{"compound": "beryllonite (sodium beryllium phosphate)", "method": "revPBE+D3", "ε(0)": 6}
{"compound": "orthorhombic elemental iodine", "space_group": "Cmce, orthorhombic", "system": "cell and ions relaxed in r2SCAN+rVV10", "method": "DD-RSH-CAM with spin-orbit coupling", "calculated electronic band gap [eV]": 1.5, "expt.": "band gap = 1.3 eV"}
{"compound": "thallous selenate", "space_group": "Pnma, orthorhombic", "method": "MS2", "remark": "it relaxed far from the starting structure", "elastic tensor component C33 [GPa]": 33.3, "elastic tensor component C44 [GPa]": 5.5, "elastic tensor component C66 [GPa]": 6.3}
{"compound": "CaZn2N2", "space_group": "P-3m1, trigonal", "system": "based on the r2SCAN crystal structure", "method": "B3LYP", "calculated electronic band gap [eV]": 2.3, "expt.": "band gap = 1.9 eV (crystalline CaZn2N2, powder, 300 K, optical absorption)"}
{"compound": "B4C", "space_group": "Cm", "method": "vdW-DF3-opt2", "volume per atom [A^3/atom]": 7}
{"compound": "magnesium monoxide", "method": "MS2", "TO(Γ) frequency [1/cm]": 399, "expt.": "zone-centre TO phonon = 393 cm⁻¹ (single crystal, 300 K)"}
{"compound": "cubic perovskite barium iridium trioxide", "method": "r2SCAN0", "magnetic moment per atom [μB/atom]": 0.2, "expt.": "BaIrO3 (C2/m): net moment = 0.006 μB/atom (a weak ferromagnet's, saturated only at 20 T, at 5 K)"}
{"compound": "Na2Ga2GeS6", "space_group": "Fdd2, orthorhombic", "system": "based on the r2SCAN crystal structure", "method": "LAK", "calculated electronic band gap [eV]": 3.5, "expt.": "band gap = 3.29 eV (orthorhombic)"}